First-principles data

crystal, symmetry, system, functional, remark, work function φ [eV], experiment
Mn2ZnAl (1 1 0), P4/mmm, 3.8 Å thick film, GGA-PBEsol, -, 4.43, -
orthorhombic platinum silicide (0 1 0), -, 7.3 Å thick film, PW91, -, 4.95, PtSi (Pnma): work function = 5.4 eV (approximate mid-value of reported values)
RuNiAl2, -, "(110) film, about 10 Å thick", LDA, -, 5.06, -
B20 manganese monosilicide (0 0 1), P213, 4.5 Å thick film, GGA-PBEsol, -, 4.49, -
rock-salt indium(III) phosphide (0 0 1), Fm-3m, 16.4 Å thick film, r²SCAN, -, 4.72, "InP (zincblende, F-43m): work function = 4.65 eV"
WMoSi4 (1 0 0), Cmmm, 6.8 Å thick film, GGA-PBEsol, -, 4.35, -
hexagonal rhenium diboride (10-10), -, 5.0 Å thick film, r²SCAN, -, 4.59, -
CoNiAl2 (0 0 1), P21, 9.1 Å thick film, GGA-PBEsol, -, 4.48, -
CoCu (10-10), P63/mmc, 6.4 Å thick film, GGA-PBEsol, -, 4.90, -
LaNi2Si2, -, "(100) surface slab, ~8 Å thick, indexed on the ordered crystal's axes, outermost La replaced by Sr", r²SCAN+rVV10, -, 3.72, -
TiTa (1 0 0), Cmmm, 9.7 Å thick film, optB86b-vdW, -, 3.72, -
CrMoCN (11-20), P-6m2, 4.2 Å thick film, GGA-PBEsol, doubtful, 4.24, -
FeCoSi2 (1 0 0), P21, 4.4 Å thick film, HSE03, doubtful, 4.58, -
L10 CoPt, P4/mmm, "(101) surface, 10.9 Å film", LDA, -, 5.58, -
Ba2N (dibarium nitride), R-3m, "(11-20) surface, 5.9 Å thick film", GGA-PBEsol, -, 2.13, -
WTe2 (tungsten telluride), -, "Vac_{W}^{×} in a sheet, calculated in a cell of 36 atoms", GGA-PBE, -, 4.58, -
W2MoCrN4, Cm, "(010) surface, 5.7 Å film", GGA-PBE, doubtful, 4.18, -
ZrTa2C3 (0 0 1), I4/mmm, 13.5 Å thick film, GGA-PBEsol, -, 3.78, -
CuInAl, F-43m, "(110) surface, 10.8 Å film", GGA-PBE, -, 4.36, -
Nb2Cr2CN (1 1 0), P4mm, 6.4 Å thick film, r²SCAN, doubtful, 3.99, -
ZrPtSe3Te, Cm, "sheet, 1 layer", PBE+D3(BJ), doubtful, 4.53, -
L10 AuCu (1 1 0), P4/mmm, 12.0 Å thick film, GGA-PBEsol, -, 5.01, -
TaSe2 (tantalum diselenide), P63/mmc, "two-dimensional structure, 1L", PBE+D3(BJ), -, 5.35, "TaSe2 (P63/mmc): work function = 5.5 eV (film, 4 layers, in-situ ultraviolet photoemission)"
D019 Ni3Sn (0001), -, 4.2 Å thick film, GGA-PBEsol, -, 4.74, -